TiNb2MoO6 [R3]; GGA-PBEsol; density: 6.473 g/cm³; mean distance to the nearest neighbour: 2.033 Å; lattice constant a: 4.913 Å; lattice constant c: 15.67 Å; mean distance from the Nb site to its 6 nearest neighbours: 2.095 Å
PbFe2ZrO6 [R32]; r2SCAN meta-GGA; density: 7.159 g/cm³; mean distance to the nearest neighbour: 2.025 Å; lattice constant a: 5.520 Å; lattice constant c: 13.35 Å; mean distance from the Fe site to its 6 nearest neighbours: 2.030 Å
Ti3Ga [I4/mmm]; r2SCAN meta-GGA; density: 5.451 g/cm³; mean distance to the nearest neighbour: 2.757 Å; lattice constant a: 3.899 Å; lattice constant c: 8.548 Å; mean distance from the Ga site to its 12 nearest neighbours: 2.848 Å
La3Fe2Sn7 [Cmmm]; GGA-PBEsol; density: 7.778 g/cm³; mean distance to the nearest neighbour: 2.768 Å; lattice constant a: 4.611 Å; lattice constant b: 27.26 Å; lattice constant c: 4.617 Å; mean distance from the Fe site to its 5 nearest neighbours: 2.496 Å
Ca4Ni4Al [C2/m]; r2SCAN meta-GGA; density: 3.816 g/cm³; mean distance to the nearest neighbour: 2.589 Å; lattice constant a: 10.59 Å; lattice constant b: 4.105 Å; lattice constant c: 8.895 Å; β of the conventional cell: 108.3 °
HBr3 [P21/m]; rev-vdW-DF2; density: 3.580 g/cm³; mean distance to the nearest neighbour: 1.904 Å; lattice constant a: 5.224 Å; lattice constant b: 4.016 Å; lattice constant c: 10.93 Å; β of the conventional cell: 103.0 °
NaBaSnNbO6 [F-43m]; GGA-PBEsol; density: 5.904 g/cm³; mean distance to the nearest neighbour: 2.161 Å; lattice constant a: 8.074 Å; mean distance from the Sn site to its 6 nearest neighbours: 2.060 Å
CoGeO3 [Cmcm]; r2SCAN meta-GGA (remark: not the ground state); density: 6.324 g/cm³; mean distance to the nearest neighbour: 1.923 Å; lattice constant a: 2.840 Å; lattice constant b: 9.570 Å; lattice constant c: 6.938 Å; mean distance from the Co site to its 8 nearest neighbours: 2.283 Å
WPt4Ag3 [I4/mmm]; r2SCAN meta-GGA; density: 16.71 g/cm³; mean distance to the nearest neighbour: 2.750 Å; lattice constant a: 4.030 Å; lattice constant c: 15.76 Å; mean distance from the Ag site to its 12 nearest neighbours: 2.853 Å
MgZn2Hg2Te5 [Cm]; r2SCAN meta-GGA; density: 6.159 g/cm³; mean distance to the nearest neighbour: 2.701 Å; lattice constant a: 14.91 Å; lattice constant b: 4.494 Å; lattice constant c: 11.03 Å; β of the conventional cell: 119.4 °
Cr4NbGa3 [I4/mmm]; r2SCAN meta-GGA; density: 7.406 g/cm³; mean distance to the nearest neighbour: 2.617 Å; lattice constant a: 4.313 Å; lattice constant c: 12.29 Å; mean distance from the Cr site to its 14 nearest neighbours: 2.824 Å
HfTaSnS6 [P3m1]; r2SCAN+D3(BJ); density: 5.766 g/cm³; mean distance to the nearest neighbour: 2.520 Å; lattice constant a: 3.550 Å; lattice constant c: 17.69 Å; mean distance from the S site to its 3 nearest neighbours: 2.520 Å
MnCo2PtNi4 [P4/mmm]; GGA-PBEsol; density: 11.15 g/cm³; mean distance to the nearest neighbour: 2.492 Å; lattice constant a: 3.526 Å; lattice constant c: 7.220 Å; mean distance from the Co site to its 12 nearest neighbours: 2.513 Å
CrFeSe2F2 [Pm]; rev-vdW-DF2; density: 5.079 g/cm³; mean distance to the nearest neighbour: 2.204 Å; lattice constant a: 5.370 Å; lattice constant b: 3.278 Å; lattice constant c: 5.643 Å; β of the conventional cell: 90.11 °
NaK5P2 [P3m1]; GGA-PBEsol; density: 1.795 g/cm³; mean distance to the nearest neighbour: 3.135 Å; lattice constant a: 5.575 Å; lattice constant c: 9.638 Å; mean distance from the Na site to its 11 nearest neighbours: 3.509 Å
Co3Cu2AgSb6 [R-3]; r2SCAN meta-GGA; density: 8.501 g/cm³; mean distance to the nearest neighbour: 2.563 Å; lattice constant a: 6.988 Å; lattice constant c: 15.83 Å; mean distance from the Cu site to its 8 nearest neighbours: 2.724 Å
ThCr2Si2-type BaRu2As2 [I4/mmm]; GGA-PBEsol; density: 7.846 g/cm³; mean distance to the nearest neighbour: 2.615 Å; lattice constant a: 4.145 Å; lattice constant c: 12.05 Å; mean distance from the Ru site to its 4 nearest neighbours: 2.411 Å; vs experiment: a = 4.152, c = 12.25 Å (ThCr2Si2-type tetragonal, 300 K, powder XRD)
TiCo2Ge [P4/mmm]; r2SCAN meta-GGA; density: 8.040 g/cm³; mean distance to the nearest neighbour: 2.517 Å
MnCrAl6 [P4/mmm]; GGA-PBEsol; density: 4.013 g/cm³; mean distance to the nearest neighbour: 2.651 Å; lattice constant a: 3.750 Å; lattice constant c: 7.913 Å; mean distance from the Mn site to its 12 nearest neighbours: 2.698 Å
Sb3S4 [R-3m]; r2SCAN+D3(BJ); density: 4.844 g/cm³; mean distance to the nearest neighbour: 2.710 Å; lattice constant a: 4.054 Å; lattice constant c: 35.66 Å; mean distance from the S site to its first shell of neighbours: 2.800 Å
Ag3Zn8 [C2/m]; GGA-PBEsol; density: 8.780 g/cm³; mean distance to the nearest neighbour: 2.700 Å; lattice constant a: 8.767 Å; lattice constant b: 3.816 Å; lattice constant c: 9.882 Å; β of the conventional cell: 104.4 °
CeIrCoSi2 [I-4m2]; r2SCAN meta-GGA; density: 9.307 g/cm³; mean distance to the nearest neighbour: 2.502 Å; lattice constant a: 3.993 Å; lattice constant c: 10.02 Å; mean distance from the Ce site to its 16 nearest neighbours: 3.146 Å
C6Cl2Sb2S4 [P21/c]; r2SCAN+D3(BJ); density: 2.708 g/cm³; mean distance to the nearest neighbour: 1.693 Å; lattice constant a: 3.565 Å; lattice constant b: 11.06 Å; lattice constant c: 16.28 Å; β of the conventional cell: 100.5 °
TiMoReS6 [P3m1]; r2SCAN+rVV10; density: 5.295 g/cm³; mean distance to the nearest neighbour: 2.404 Å; lattice constant a: 3.250 Å; lattice constant c: 17.91 Å; mean distance from the S site to its 3 nearest neighbours: 2.406 Å